[EAM (force field)] Fe₂PtNi₃ (R3̄m, #166): single-crystal elastic constant C44 = 49.94 GPa, Poisson's ratio ν_H in the Hill approximation = 0.363, aggregate compressional wave velocity V_P = 4.604 km s⁻¹, transverse sound velocity v_t of the polycrystalline aggregate = 2.137 km s⁻¹, Debye temperature (elastic) = 319.3 K
[PET-OMAD-S (machine-learned potential)] TaAlRu (Pmma, #51): K_0 = 191 GPa
[DFT-PBEsol] InAl₃SbAs₃ (P3m1, #156), -1% (0001) biaxial strain: average electron effective mass = 0.08 m₀
[MACE-MPA-0 (machine-learned potential)] Mg₂RuH₆ (Fm3̄m, #225), uniaxially strained by +1% along [111]: strain energy = 0.364 meV/atom, applied uniaxial stress (σ > 0 for tension) = 1.419 GPa
[rVV10] Si₂H₂Cl₄ (P2₁/c, #14): lowest zone-center optical phonon frequency (negative if imaginary) = 35.99 cm-1
[DFT (LDA)] BaYLiTe₃ (P2₁/m, #11): computed smallest direct gap = 0.844 eV
[HSE12s] CuAl₈ (I4/mmm, #139): K_0 = 88 GPa
[DFT-r2SCAN] Ta₂WN₃ (P3, #143): atomic volume = 11.3 Å³/atom
[DFT (LDA)] PuAs (Fm-3m): Debye temperature (elastic) = 247.2 K
[PET-OMat-S (machine-learned potential)] nickel diselenide (C2/m, #12): atomic volume = 18.1 Å³/atom; vs experimental value: NiSe2 (Pa-3): volume 17.65 Å³/atom (diffraction)
[vdW-DF2] Cd₂Sn₂AsSb₃ (C2, #5): E_form = -0.07 eV/atom
[PET-OMat-S (machine-learned potential)] CeRu₂As₂ (I4/mmm, #139): Hill-averaged shear modulus G_H = 53.82 GPa, VRH Young's modulus = 137.9 GPa, single-crystal elastic constant C11 = 201.6 GPa, single-crystal elastic constant C12 = 91.52 GPa, single-crystal elastic constant C13 = 72.04 GPa, single-crystal elastic constant C33 = 117.3 GPa
[DFT-HSE06] SrZnIn₃ (I4mm, #107): computed bandgap = 0.00 eV
[DFT-PBEsol] MgSc₂Se₂S₂ (C2, #5): average electron effective mass = 1.35 m₀
[rVV10] C8H4As2 (P21/c): E_form = 0.31 eV/atom
[rSCAN] AuCd-type NbPt (remark: doubtful: it includes the strain energy of another functional's geometry): E_form = -0.67 eV/atom